LDA run on cubic AgNa (Fd-3m, no. 227), on the lattice of NaIn finished: electronic DOS in a window of about ±0.2 eV centered on the Fermi energy = 0.305 states/eV per atom, average Fermi velocity = 9.039 10⁵ m/s
PBE run on hexagonal Ni3Mn3SbP2 (P-6, no. 174), on the lattice of Mn3Ni3AsP2 finished: magnetic moment = 0.7 μ_B/atom
SevenNet-l3i5 (machine-learned potential) run on B2 rubidium iodide finished: volume per atom = 45 Å3/atom; vs measured: RbI (Fm-3m): volume = 49.21 Å³/atom (diffraction)
PBEsol run on monoclinic GeSiN2O (Cc, no. 9) finished: wavenumber of the lowest-lying optical phonon at the Brillouin zone centre (negative if imaginary) = 163.7 1/cm
LDA run on tetragonal In3Hg2RhCe (P-4m2, no. 115) finished: electronic DOS in a window of about ±0.2 eV centered on the Fermi energy = 1.182 states/eV per atom, spin polarization around the Fermi energy = 51.02 %, maximum local spin moment = 0.560 μB
LDA+U run on cubic Ni2CuO4 (Fd-3m, no. 227) finished: calculated E_gap = 0.0 eV
rVV10 run on CdCl2-type cobalt chloride, -1.6% uniaxial strain along [11-20] finished: maximum local spin moment = 2.502 μB, E(ε) − E(0) = 0.937 meV/atom, uniaxial stress (tension positive) = -0.908 GPa; vs measured: unstrained CoCl2 (rhombohedral, R-3m): ordered moment = 3.1 μB (for Co, neutron diffraction)
PBE run on Pt3Al (Pm-3m), on the lattice of Pt3Ni finished: wavenumber of the lowest-lying optical phonon at the Brillouin zone centre (negative if imaginary) = 103.7 1/cm
GW (G0W0 from PBE) run on orthorhombic gallium vanadate (GaVO4) (Cmmm, no. 65), at 15 GPa finished: calculated E_gap = 1.6 eV
PBEsol run on tetragonal TiHfN2 (P4/mmm, no. 123), at 6 GPa (remark: without LO-TO splitting) finished: highest-frequency Γ mode without LO–TO splitting = 596 1/cm
WC run on tetragonal Cu4PtPdCo2 (P4mm, no. 99), at 15 GPa finished: electronic DOS in a window of about ±0.2 eV centered on the Fermi energy = 0.683 states/eV per atom, spin polarization around the Fermi energy = -46.51 %, maximum local spin moment = 1.664 μB
HSE06@PBE run on orthorhombic hafnium oxide (HfO2) (Pca2_1, no. 29), +0.8% biaxial strain in the (010) plane finished: calculated minimum direct energy gap = 6.510 eV; vs measured: unstrained HfO2 (phase not stated): smallest direct gap = 5.9 eV
PBEsol run on monoclinic GaInPAs (Pm, no. 6), +1.2% biaxial strain in the (100) plane finished: maximum distance from In to its first-shell neighbors = 2.637 Å, ε_⊥ (normal to the (100) plane) = -1.232 %
PBEsol+D3 run on trigonal Al3P2As (P3m1, no. 156) (remark: without LO-TO splitting) finished: highest-frequency Γ mode without LO–TO splitting = 442 1/cm
PBE run on trigonal BiSbS2 (P3m1, no. 156) finished: calculated E_gap = 0.0 eV
GFN1-xTB (tight binding) run on GeSi4C5 (I-4) (remark: doubtful) finished: conduction-band effective mass = 0.41 m₀
PBE run on trigonal Nb2ZrCN2 (P-3m1, no. 164) finished: mass density = 7.697 g/cm³, average nearest-neighbor distance = 2.239 Å, a-axis length = 3.184 Å, lattice constant c = 7.790 Å, Zr-site bond length averaged over the 6 nearest neighbours = 2.267 Å
PBEsol run on Ta2CrC3 (Immm), +2% biaxial strain in the (001) plane finished: maximum distance from Ta to its first-shell neighbors = 2.230 Å, ε_⊥ (normal to the (001) plane) = -1.409 %
PBEsol run on monoclinic Ti2CaBaO6 (Pm, no. 6), at 8 GPa finished: volume per atom = 12 Å3/atom
PBE run on rhombohedral Pb3Sn2Si3 (R3m, no. 160), +1% biaxial strain in the (0001) plane finished: electronic DOS in a window of about ±0.2 eV centered on the Fermi energy = 0.143 states/eV per atom, E(ε) − E(0) = 1.755 meV/atom, average in-plane stress (σ_xx + σ_yy)/2 (tensile > 0) = 0.831 GPa
rev-vdW-DF2 run on monoclinic GeSn3S4 (Cm, no. 8), at 2 GPa finished: volume per atom = 23 Å3/atom
r2SCAN run on In4Sb3P (P-43m) finished: empirically estimated Vickers hardness = 3.636 GPa, polycrystalline P-wave velocity = 3.836 km/s, isotropic aggregate V_S = 2.104 km/s, Debye temperature from elastic constants = 218.5 K
PBEsol run on CoNiSi4 (R-3m), at 2.5 GPa finished: electronic DOS in a window of about ±0.2 eV centered on the Fermi energy = 0.175 states/eV per atom
PET-OMat-S (machine-learned potential) run on tetragonal Ni3CoFe2Mn2 (P4mm, no. 99) finished: incompressibility = 119 GPa
r2SCAN run on diamond (carbon), +2% biaxial strain in the (001) plane finished: E(ε) − E(0) = 15.93 meV/atom, average in-plane stress (σ_xx + σ_yy)/2 (tensile > 0) = 22.31 GPa
rVV10 run on hexagonal boron nitride (BN) (P6_3/mmc, no. 194) finished: conduction-band effective mass = 0.56 m₀
SCAN run on trigonal Pt3TaSSe7 (P3m1, no. 156) (remark: doubtful: it includes the strain energy of another functional's geometry) finished: ΔH_f = -0.6 eV atom⁻¹
PET-OMat-S+D3(BJ) (machine-learned potential) run on hexagonal cesium fluoride (CsF) (P6_3/mmc, no. 194) finished: volume per atom = 33 Å3/atom; vs measured: CsF (Fm-3m): volume = 27.11 Å³/atom (diffraction)
PET-OMat-S (machine-learned potential) run on CaCdSn (P-62m) finished: ΔH_f = -0.5 eV atom⁻¹
PET-OMat-S (machine-learned potential) run on orthorhombic In2TeS (Ima2, no. 46) finished: ΔH_f = -0.4 eV atom⁻¹
LDA run on tetragonal TaInSr2O6 (P4/mmm, no. 123) finished: conduction-band effective mass = 0.44 m₀
optB88-vdW run on trigonal Si4C3Ge (P3m1, no. 156) finished: volume per atom = 14 Å3/atom